Calculations on CaCN2 (R-3m) with PBE yield a lowest optical phonon frequency at Γ (imaginary shown as negative) of 236.4 1/cm, a mean electronic dielectric constant ε∞ of 3.346, a n∞ (orientational average) of 1.829 and a Δn (ne − no) of 0.501.
Calculations on CoPtNi2 (C2/m, #12) with MACE-MPA-0 (machine-learned potential) yield a lowest optical phonon frequency at Γ (imaginary shown as negative) of 108.0 1/cm.
Calculations on TiSiO4 (F-43m, #216) (under an applied pressure of 5 GPa) with PBE+SOC yield a volume of 20 A^3/atom.
With PBE, we obtain for WO3 (Cmcm) (+4.5% shear strain between [001] and [100]) (remark: without LO-TO splitting) a highest phonon wavenumber at q = 0 (without LO–TO splitting) of 968 1/cm.
Calculations on Pb2Ge2Se3Te (Pm, #6) with HSE06@PBE yield a theoretical band gap of 0.6 eV.
Calculations on wurtzite CdTe (P63mc) with MACE-MPA-0+D3(BJ) (machine-learned potential) yield a lowest optical phonon frequency at Γ (imaginary shown as negative) of 22.04 1/cm.
Calculations on GeSnSi4N8 (P1) with PBEsol yield a volume of 11 A^3/atom.
With LDA, we obtain for Ni2H (R-3m, #166) (under uniaxial strain of +1% in the [0001] direction, other dimensions fixed) a net magnetic moment μ of 0.1 μB/atom.
With SevenNet-l3i5 (machine-learned potential), we obtain for spinel CdIn2O4 (Fd-3m, #227) (+2.4% (001) biaxial strain) a volume of 15 A^3/atom. When unstrained CdIn2O4 (Fd-3m) is measured, the volume is 13.75 Å³/atom (diffraction).
Calculations on BaAu2PbO4 (C2/m, #12) (biaxially strained by +1.5% in the (001) plane, cell otherwise fixed) with MACE-MPA-0 (machine-learned potential) yield a total energy per atom referenced to zero strain of 3.328 meV/atom and a mean in-plane normal stress in the tension-positive convention of 1.764 GPa.
With PET-MAD-S 1.6 (machine-learned potential), we obtain for In4GaAs5 (R3m, #160) a heat of formation of -0.4 eV per atom.
Calculations on GaAl3O6 (R3, #146) with HSE06@PBE yield a theoretical band gap of 6.7 eV. When GaAl3O6 (alloy, R-3c) is measured, the band gap is 7.88 eV (film, XPS energy-loss onset).
With LAK, we obtain for In6N5P (P3m1, #156) (+1.6% (0001) biaxial strain) a theoretical band gap of 0.0 eV.
Calculations on SrPbSn2O6 (Amm2, #38) (+1.5% uniaxial strain parallel to [010]) with PBE yield an electron band mass of 0.52 mₑ.
Calculations on Ge8SSe7 (Cm, #8) (biaxially strained by +2.4% in the (001) plane, cell otherwise fixed) with rev-vdW-DF2 (remark: doubtful) yield a hole effective mass (harmonic mean over directions) of 0.466 mₑ.
Calculations on SiGe5N8 (Pm, #6) with r²SCAN (remark: doubtful: it includes the strain energy of another functional's geometry) yield a heat of formation of -0.3 eV per atom.
With LDA, we obtain for Ti2TaAg3 (P4/mmm, #123) a volume of 16 A^3/atom.
Calculations on GaAlBAs3 (P3m1, #156) (+0.8% (0001) biaxial strain) with LDA yield a volume of 20 A^3/atom.
Calculations on BaCaTi2O6 (P4/mmm, #123) (+4.5% (001) biaxial strain) with PBEsol yield a theoretical direct band gap of 1.915 eV.
With PBE+D3(BJ), we obtain for TiF2Br2 (Cmmm, #65) a volume of 24 A^3/atom.
Calculations on Fe2Co3Pt3 (P-4m2, #115) with RPBE yield a volume of 13 A^3/atom.
With MACE-MPA-0+D3(BJ) (machine-learned potential), we obtain for AsSbSeTe2 (R3m, #160) a volume of 28 A^3/atom.
With LDA, we obtain for cubic RbPbBr3 a volume of 38 A^3/atom.
Calculations on ScGaAl4N6 (Cm, #8) with rev-vdW-DF2 yield a heat of formation of -1.5 eV per atom.
With PBEsol, we obtain for hcp Mg (-2.4% (11-20) biaxial strain) (remark: without LO-TO splitting) a highest phonon wavenumber at q = 0 (without LO–TO splitting) of 272 1/cm. In the lab, unstrained Mg (hcp, P63/mmc) shows a highest zone-centre phonon of 7.23 THz (290 K, Γ3+ mode, from force-constant fit to measured phonon data).
Calculations on SnGe (P63/mmc) with LDA yield a B0 of 60 GPa.
Calculations on CoRhAl2 (P4/mmm, #123) with PBE yield a heat of formation of -0.8 eV per atom.
Calculations on TaWMo2As4 (Pmm2, #25) with PET-MAD-S 1.6 (machine-learned potential) yield a B0 of 179 GPa.
With PBEsol, we obtain for a sheet of InS (-2.4% uniaxial strain along a shortest lattice vector) a theoretical band gap of 2.0 eV.
Calculations on Fe5Ni (P-6m2, #187) with PET-OMat-S (machine-learned potential) yield a Voigt–Reuss–Hill shear modulus of 116.4 GPa, a Young's modulus E in the Hill approximation of 269.6 GPa, a stiffness matrix element C11 of 295.8 GPa, a stiffness matrix element C12 of 53.16 GPa, a stiffness matrix element C13 of 37.25 GPa and a stiffness matrix element C33 of 337.2 GPa.
With PBE, we obtain for PbSiC2 (P6_3mc, #186) a density of 7.495 g cm⁻³, a mean nearest-neighbor separation of 1.982 angstrom, a lattice parameter a of 3.417 angstrom, a unit cell dimension c of 11.37 angstrom and a ⟨dNN⟩ (Pb site, 4-fold coordination) of 2.230 angstrom.
Calculations on Mo2SSe2Te (P3m1) (+1.5% biaxial strain in the (0001) plane) with LDA (remark: doubtful: the gap is so narrow that the bands may be inverted) yield an electron band mass of 0.63 mₑ.